Simulation summary

formula; symmetry; case; functional; remark; result; expt.
HfNTi; Cmmm; Nb incorporated on the Hf sublattice (Nb(Hf)), 1 in 8; PET-OMat-S (machine-learned potential); -; substitution energy E_sub 0.42 eV; -
CoNi3Si8; Pm-3m; Zn substituting for Si, 1 in 16; PET-OMAD-S (machine-learned potential); -; substitution energy E_sub 0.19 eV; -
Se8Sn3Ta; C2/m; -; optB86b-vdW; doubtful: it includes the strain energy of another functional's geometry; E_f -0.43 eV/atom; -
BaRu2P2; I4/mmm; neutral B interstitial, 25-atom cell, from the pure elements; PET-OMat-S (machine-learned potential); -; energy of formation 1.39 eV; -
Ga3SeTe2; -; neutral Ga vacancy (V(Ga)) (site 6 of 6) in a sheet, 36-atom cell; r2SCAN; doubtful; "net μ_spin per cell 1 Bohr magnetons; largest local magnetic moment (spin contribution) 0.149 Bohr magnetons"; -
(10-11)-oriented CaSb2Zn2 surface; P-3m1; 3.5 Å film; r2SCAN; -; EA 3.45 eV; -
ZnTi4As4Se; I4/mmm; (001) surface, 10.1 Å film; PBEsol; -; work function φ 4.34 eV; -
Ti2NbN3; I4/mmm; (001) surface, 6.4 Å film; LDA; -; work function φ 3.48 eV; -
GaBi; P4/nmm; (001) surface, 14.1 Å film; PBE; doubtful: it includes the strain energy of another functional's geometry; surface energy γ 0.12 J/m²; -
NbS2Se6W3; P3m1; P incorporated on the Se sublattice (P(Se)) (site 1 of 6), 1 in 18; r2SCAN+D3(BJ); -; "unit-cell parameter a 3.303 Å; lattice constant c 25.46 Å; mean distance between the dopant and its 3 nearest neighbours 2.402 Å; per-atom volume change ΔV/V0 -0.519 %"; -
GeSb2Se2Te2; R3m; 2D form, 1 layer; LDA; doubtful; EA 5.49 eV; -
(110)-oriented dilithium metasilicate surface; Cmc21; 14.0 Å film; PBEsol+D3; -; VBM depth below vacuum 5.70 eV; -
MgNa2Sn; P63/mmc; -; PBEsol; -; atomic volume 27.2 A^3/atom; volume = 27.85 Å³/atom (293 K, diffraction)
(100)-oriented BCsNa2O3 surface; Pmmn; 8.8 Å film; PBE; -; EA 2.30 eV; -
Nb3O10Ta; Pm; -; PBEsol; -; atomic volume 13.9 A^3/atom; -
Bi2O2Se; I4/mmm; N substituting for O, 1 in 10; PBEsol+D3; doubtful; net μ_spin per cell 0.952 Bohr magnetons; -
(11-20)-oriented WC-type niobium(III) nitride surface; -; 4.4 Å film; PBE; -; average DOS within approximately ±0.2 eV of the Fermi level 0.863 states/eV per atom; -
(100)-oriented zinc monoxide surface; P42/mnm; 8.3 Å film; PBEsol; -; surface energy γ 0.67 J/m²; -
SnGeSb4Te8; -; Pb substituting for Sb (site 3 of 4) in a sheet, 25% Pb; LDA; -; "computed widest gap in the density of states around EF 0.366 eV; computed HOMO-LUMO energy gap ΔEHL 0.000 eV"; -
MnCo2ZnF8; Pm; -; SevenNet-0 (machine-learned potential); -; "vt (polycrystal) 2.457 km s⁻¹; Debye temperature from elastic constants 353.9 K"; -
(110)-oriented Co2FeNi3 surface; P4mm; 5.2 Å film; r2SCAN; -; "average DOS within approximately ±0.2 eV of the Fermi level 0.878 states/eV per atom; spin polarization ratio near the Fermi energy -68.96 %; largest local magnetic moment (spin contribution) 3.129 Bohr magnetons"; -
Li2MnV3O8; R3; neutral Li vacancy (6-fold site), 28-atom cell; PBEsol; -; "computed widest gap in the density of states around EF 0.212 eV; computed HOMO-LUMO energy gap ΔEHL 0.000 eV"; -
SSeSn; P3m1; P incorporated on the S sublattice (P(S)) (site 3 of 3), 1 in 12; PBE+D3(BJ); -; substitution energy E_sub 1.99 eV; -
MoN2W; P-6m2; -; LAK; -; average DOS within approximately ±0.4 eV of the Fermi level 0.549 states/eV per atom; -
WS3; P4/ncc; sheet, 2 layers; r2SCAN+D3(BJ); -; cleavage energy Ecl 0.37 J/m²; -
6H-CdI2; P3m1; sheet, 4 layers; PET-OMAD-S+D3(BJ) (machine-learned potential); -; cleavage energy Ecl 0.37 J/m²; -
Mg2Cd4Te5S; Cm; -; PBEsol; doubtful: it relaxed to a cell whose proportions differ from the given one's by over 8%; E_f -0.58 eV/atom; -
AlGa3O6; R3; neutral O vacancy (V(O)) (site 1 of 2), 40-atom cell, from the pure elements; LDA; doubtful: it includes the strain energy of another functional's geometry; energy of formation 5.60 eV; -
AsP; R3m; (11-20) surface, 5.4 Å film; PBEsol; -; "average nearest-neighbor distance ⟨dNN⟩ 2.273 Å; slab thickness between the outermost nuclei 3.414 Å; minimum nearest-neighbour distance 2.174 Å"; -
MoSeTe; P63mc; sheet, 2 layers; LDA; doubtful; VBM depth below vacuum 4.33 eV; -
(11-20)-oriented AlB2-type CaGa2 surface; P6/mmm; 10.8 Å film; r2SCAN; -; average DOS within approximately ±0.2 eV of the Fermi level 0.735 states/eV per atom; -
(010)-oriented B2CoFe surface; Amm2; 7.2 Å film; r2SCAN+rVV10; doubtful; work function φ 4.66 eV; -